Computed values

Compound & Space group & Case & lab value & Method & Result \\
\hline
CuAu-ordered InGaP2 & P-4m2 & -1.5% biaxial strain in the (001) plane & - & GGA-PBEsol & transverse speed of sound in a polycrystal 2.965 km/s; elastic Debye temperature 350.1 K \\
Ba$_{2}$PI & R-3m & - & - & HSE06@PBE & calculated smallest direct gap 1.893 eV \\
ordered Cd$_{0.5}$Zn$_{0.5}$S & R3m & - & - & PET-OMAD-S (machine-learned potential) & elastic constant C44 20.77 GPa; Poisson's ratio (Hill average) 0.339; longitudinal speed of sound in a polycrystal 4.615 km/s; transverse speed of sound in a polycrystal 2.277 km/s; elastic Debye temperature 272.1 K \\
AlTi$_{2}$N MAX phase & - & at 5 GPa & AlTi2N (MAX phase, P63/mmc) at ambient pressure: resistivity = 35.002 μΩ cm (polycrystal, conductivity of a pellet) & GGA-PBEsol & phonon-limited resistivity at 300 K 16.3 μΩ cm \\
anti-rutile dititanium nitride & - & +3.6% biaxial strain in the (001) plane & - & GGA-PBEsol & resistivity times mean free path, ρλ (along c) 8.051 10⁻¹⁶ Ω m²; energy relative to the unstrained cell 42.62 meV/atom; mean in-plane stress, positive in tension 14.65 GPa \\
cubic SrF2 & Fm-3m & - & a = 5.8 Å (300 K), density = 4.24 g/cm³ (theoretical full density) & GGA-PBEsol & lattice constant a 5.767 Å; density 4.349 g/cm³; mean distance to the nearest neighbour 2.497 Å; mean distance from F to its 4 nearest neighbours 2.497 Å \\
KH (potassium hydride) & Fm-3m & - & - & PET-OMAD-S (machine-learned potential) & shear modulus (Hill average) 10.78 GPa; Young's modulus (Hill average) 25.77 GPa; elastic constant C11 30.99 GPa; elastic constant C12 5.65 GPa; elastic constant C44 9.67 GPa; highest zone-centre vibration of the computed cell 756.5 cm⁻¹ \\
AuGa2 & Fm-3m & - & resistivity = 13 μΩ cm (295 K, quoted from Jan et al.) & GGA-PBEsol & phonon-limited resistivity at 300 K 9.6 μΩ cm \\